Calculated properties

potassium bismuth titanium oxide KBiTi2O6 in Amm2, No. 38
functional: PBEsol
V/N: 12.2 Å³ per atom

ordered InSe0.75S0.25 in Cm, No. 8
functional: rev-vdW-DF2
V/N: 29.0 Å³ per atom

Li5NCl2 in R-3m, -1.5% uniaxial strain along [1-100]
functional: PBEsol
V/N: 13.2 Å³ per atom

indium lead selenide InPbSe2 in P4/mmm, No. 123
functional: MACE-MPA-0 (machine-learned potential)
V/N: 28.1 Å³ per atom

GeSc4Te7 in P-3m1, No. 164
functional: rev-vdW-DF2
V/N: 29.2 Å³ per atom

LaGa2 intermetallic in P6/mmm, No. 191, +1.5% equibiaxial strain in (0001)
functional: r2SCAN
V/N: 24.5 Å³ per atom
observed: unstrained LaGa2 (P6/mmm): volume 23.71 Å³/atom (diffraction)

manganese cobalt silicide Mn3CoSi4 in R3, No. 146, -1% [0001] uniaxial strain
functional: PET-OMat-S (machine-learned potential)
V/N: 11.3 Å³ per atom

hcp Cu in P63/mmc
functional: EAM (force field)
V/N: 11.8 Å³ per atom
observed: Cu (Fm-3m): volume 11.81 Å³/atom (diffraction)

Pb2ScNbO6 in P4/mmm
functional: PBEsol
V/N: 13.2 Å³ per atom

bcc indium
functional: BLYP
V/N: 31.4 Å³ per atom
observed: In (I4/mmm): volume 25.49 Å³/atom (diffraction)

hcp titanium, at 12 GPa
functional: PBEsol
V/N: 15.2 Å³ per atom
observed: Ti (P63/mmc) at ambient pressure: volume 17.64 Å³/atom (diffraction)

ordered In0.75Ga0.25N in Cm, No. 8
functional: GFN1-xTB (tight binding)
V/N: 16.1 Å³ per atom